First-principles data

With r2SCAN+rVV10, we obtain for Zr3Te4S2 in P3m1, #156 a mean Bader basin volume (Zr) of 14.2 Å³, a mean Bader basin volume (Te) of 38.0 Å³ and a mean Bader basin volume (S) of 29.9 Å³. With r2SCAN+rVV10 shifted to the HSE06 gap, we obtain for C12H17ClN2OS in P-1, #2 a refractive index at 589 nm (at 4° from a) of 1.69, a refractive index at 589 nm (at 37° from b) of 1.77 and a refractive index at 589 nm (at 49° from c) of 1.91. With DFT (r2SCAN), we obtain for EuCu4As2 in R-3m a resistivity times mean free path along worst axis of 22.2 ×10⁻¹⁶ Ω m² and a spin polarisation of current of 11 %. With DFT (r2SCAN), we obtain for CoMgP in P4/nmm, #129 a resistivity times mean free path along worst axis of 43.0 ×10⁻¹⁶ Ω m². Calculations on Ti5Zn2In in I4/mmm with DFT (r2SCAN) yield a quadrupole coupling size (In) of 44.8 MHz and a highest NQR line (In) of 7.47 MHz. With DFT (r2SCAN), we obtain for Mo4ZrNa4O16 in I41/a, #88 a volume of 14.2 Å³/atom. Experimentally, Mo4ZrNa4O16 (I41/a) has a volume of 14.21 Å³/atom (diffraction). Calculations on Ba5SrBi4 in C2/m with r2SCAN+rVV10 yield a field gradient Vzz (Sr) of 6.56 ×10²¹ V/m², a field gradient's asymmetry (Sr) of 0.58, a quadrupole coupling size (Sr) of 48.4 MHz and a highest NQR line (Sr) of 7.84 MHz. With r2SCAN+rVV10, we obtain for La8GeSe4S3 in R-3m, #166 a bulk modulus of 76 GPa. Calculations on HfTiGe2Sb2 in P4mm with DFT (r2SCAN) yield a bulk modulus of 108 GPa. With r2SCAN+rVV10, we obtain for ThGeI6 in P-31m a hole mass (in the ab plane) of 2.6 m_e and a hole mass (along c) of 0.50 m_e. Calculations on PtCu3O6 in P1, #1 with r2SCAN+U yield a calculated band gap of 0.00 eV. With r2SCAN+rVV10, we obtain for MoWTe2Se2 in P3m1, #156 a mean Bader charge (W) of 0.95 e, a mean Bader charge (Mo) of 0.87 e, a mean Bader charge (Te) of -0.34 e and a mean Bader charge (Se) of -0.58 e. Calculations on CsRhPbH6 in P3m1 with r2SCAN shifted to the HSE06 gap yield a refractive index at 589 nm (across c) of 2.43 and a refractive index at 589 nm (along c) of 2.06. With DFT (r2SCAN), we obtain for Y3Ag2Ga9 in Immm a nearest neighbours (Ga–Ga) of 2.50 Å, a nearest neighbours (Ag–Ga) of 2.59 Å and a nearest neighbours (Y–Ga) of 3.10 Å. Calculations on Ru2NiScC in P4/mmm, #123 with DFT (r2SCAN) yield a states at the Fermi level of 0.25 per eV per atom. Calculations on Pd2Mg4GeSi in P-6m2, #187 with DFT (r2SCAN) yield a wavelength (dip in reflectance) of 420 nm and a reflectance (dip in reflectance) of 47 %. With DFT (r2SCAN), we obtain for LaAu6Al4 in P-6m2 a states at the Fermi level of 0.35 per eV per atom. Calculations on ZnTl2GeS4 in I-42m, #121 with r2SCAN+rVV10 yield an energy above hull of 21 meV/atom, a cohesive energy of 3.44 eV/atom, a density of 6.01 g/cm³ and a formation energy with spin-orbit coupling of -0.557 eV/atom. Calculations on Y8PtAs3Se4 in R-3m with DFT (r2SCAN) yield a states at the Fermi level of 0.51 per eV per atom. With DFT (r2SCAN), we obtain for Au4Sn2GeBi in I4/mmm, #139 an electrons per atom (filled shells, Bi 6p) of 3.2 and a band centre from the Fermi level (filled shells, Bi 6p) of -3.32 eV. Calculations on BaAuSn2Ge in I4mm with DFT (r2SCAN) yield a states at the Fermi level per eV per atom of its element (Ba 5d) of 0.13, a states at the Fermi level per eV per atom of its element (Au 5d) of 0.045, a states at the Fermi level per eV per atom of its element (Sn 5s) of 0.041, a states at the Fermi level per eV per atom of its element (Sn 5p) of 0.21, a states at the Fermi level per eV per atom of its element (Ge 4s) of 0.021 and a states at the Fermi level per eV per atom of its element (Ge 4p) of 0.22. With r2SCAN+rVV10, we obtain for CsRbWS4 in P21/m a band centre from the valence band top (filled shells, S 3p) of -1.73 eV. Calculations on FeCaN3 in Pmma, #51 with DFT (r2SCAN) yield an electrons per atom (filled shells, Fe 3d) of 6.4, a band centre from the Fermi level (filled shells, Fe 3d) of -3.05 eV, an electrons per atom (filled shells, N 2p) of 3.7 and a band centre from the Fermi level (filled shells, N 2p) of -5.61 eV. Calculations on the 193Ir Mössbauer spectrum of La2Ir4ZnP3 in P-4m2 with DFT (r2SCAN) yield a mean isomer shift against Ir metal of -0.16 mm/s. Calculations on Sn2Se2S in Immm, #71 with r2SCAN+rVV10 yield a width of hyperbolic range of 0.51 eV and a mean interband ε2 from 800 to 2500 nm of 9.0. With r2SCAN+rVV10, we obtain for Er4O3Br4 in Pmm2, #25 an electron mass within layers of 0.79 m_e, an electron density of states mass of 0.79 m_e, an effective density of conduction states at 300 K of 1.8e+19 per cm³, a distance to the next conduction band of 0.63 eV, a hole mass of 4.3 m_e and a hole mass within layers of 3.2 m_e. Calculations on YLa2SrSe4 in P2/m, #10 with r2SCAN+rVV10 yield a mean Bader charge (Sr) of 1.40 e, a mean Bader charge (La) of 1.53 e, a mean Bader charge (Y) of 1.77 e and a mean Bader charge (Se) of -1.56 e. Calculations on Cs2Rb3PuO6 in C2/m with r2SCAN+U yield an electrons per atom (filled shells, Pu 5f) of 4.7, a band centre from the valence band top (filled shells, Pu 5f) of -1.44 eV, an electrons per atom (filled shells, O 2p) of 4.8 and a band centre from the valence band top (filled shells, O 2p) of -1.37 eV. With r2SCAN+rVV10, we obtain for AuTlI2Cl2 in C2/c, #15 a nearest neighbours (Au–Cl) of 2.31 Å, a nearest neighbours (Au–I) of 2.66 Å and a nearest neighbours (Tl–Cl) of 3.30 Å. With DFT (r2SCAN), we obtain for Y7Rh2Se2 in Imm2 a width of hyperbolic range of 0.00 eV and a mean interband ε2 from 800 to 2500 nm of 32. With r2SCAN+U, we obtain for VSO4F in P-1, #2 an electron mass (at 17° from c) of 3.3 m_e, an electron mass (at 13° from b) of 12 m_e and an electron mass (at 14° from the normal to the bc plane) of 14 m_e. With DFT (r2SCAN), we obtain for Sc2Ni6Al in P-3m1 a nearest neighbours (Ni–Al) of 2.34 Å and a nearest neighbours (Sc–Ni) of 2.68 Å.